{"compound": "AuLiTe4", "space_group": "P2/c", "method": "DFT-r2SCAN", "mean atomic volume [Å³ per atom]": 29.9}
{"compound": "Li2CdSnS4", "space_group": "Pmn2_1", "system": "+3% equibiaxial strain in (010), other strain components zero", "method": "DFT-r2SCAN", "average nearest-neighbor distance [Å]": 2.455, "shortest Li–X distance (X in the first shell) [Å]": 2.483, "longest Li bond length in the first coordination shell [Å]": 2.530}
{"compound": "In3GaSe3S", "space_group": "P3m1", "system": "[1-100], [0001] shear strain component = +2.25%", "method": "PET-OMAD-S+D3(BJ) (machine-learned potential)", "strain energy [meV per atom]": 0.559, "shear stress [GPa]": 0.304}
{"compound": "IrCoGe2", "space_group": "P21", "method": "DFT-PBE", "mean atomic volume [Å³ per atom]": 14.1}
{"compound": "Pb2MnV6O18", "space_group": "R3", "method": "PBE+U", "mean atomic volume [Å³ per atom]": 13.3}
{"compound": "Fe3NiB2", "space_group": "Fmm2", "system": "[001], [100] shear strain component = +1.12%", "method": "DFT (LDA)", "density of states within about 0.2 eV of the Fermi energy [states/eV per atom]": 0.614, "spin polarization near the Fermi level [%]": -15.56, "maximum atom-resolved spin moment [Bohr magnetons]": 2.179}
{"compound": "TaAl", "space_group": "P4/mmm", "method": "DFT-r2SCAN", "lowest optical-branch frequency at the BZ center (negative for an imaginary mode) [cm-1]": 225.5}
{"compound": "GaAl6As5Sb2", "space_group": "R3m", "system": "+0.8% (0001) biaxial strain", "method": "DFT-PBEsol", "strain energy [meV per atom]": 1.321, "direction-averaged in-plane stress σ_ip (positive for tension) [GPa]": 1.088}
{"compound": "A15 Nb3Ir", "system": "+2.4% (001) biaxial strain", "method": "MS2", "remark": "doubtful: the k-mesh, or the interpolation on it, may be too coarse", "density of states within about 0.2 eV of the Fermi energy [states/eV per atom]": 0.627}
{"compound": "MgIr2O4", "space_group": "Fd-3m", "system": "+3% biaxial strain in the (001) plane, other dimensions held", "method": "DFT-PBEsol", "remark": "without LO-TO splitting", "maximum zone-center phonon frequency (no LO-TO splitting) [cm-1]": 519}
{"compound": "fcc Ag", "method": "DFT-r2SCAN", "elastic stiffness coefficient c44 [GPa]": 44.95, "polycrystalline Poisson's ratio ν (Hill average)": 0.370, "longitudinal sound speed in the polycrystalline material [km s⁻¹]": 3.711, "S-wave velocity of the polycrystalline material [km s⁻¹]": 1.684, "elastic Debye temperature θ_D [K]": 218.6, "experimental value": "C44 46 GPa (single crystal, 300 K), Poisson's ratio 0.37 (polycrystal, 295 K), longitudinal speed of sound 3.65 km/s (polycrystal, 295 K), transverse speed of sound 1.61 km/s (polycrystal, 295 K), Debye temperature 225 K (compiled low-temperature limit)"}
{"compound": "Ga2Al3BN6", "space_group": "P3m1", "method": "RPBE", "hole eff. mass (directional harmonic avg.) [m_e]": 0.676}
{"compound": "Cs2SrZnBr6", "space_group": "I4/m", "method": "HSE06@PBE", "calculated minimum direct band gap [eV]": 3.964}
{"compound": "BaHfS3", "space_group": "Pm-3m", "method": "DFT-PBEsol", "mean atomic volume [Å³ per atom]": 24.3}
{"compound": "TaCr4C5", "space_group": "R-3m", "system": "spin polarisation off", "method": "BLYP", "density of states within about 0.2 eV of the Fermi energy [states/eV per atom]": 0.829}
{"compound": "Al4GaP7N12", "space_group": "P3m1", "method": "PET-OMat-S (machine-learned potential)", "lowest optical-branch frequency at the BZ center (negative for an imaginary mode) [cm-1]": -732.1}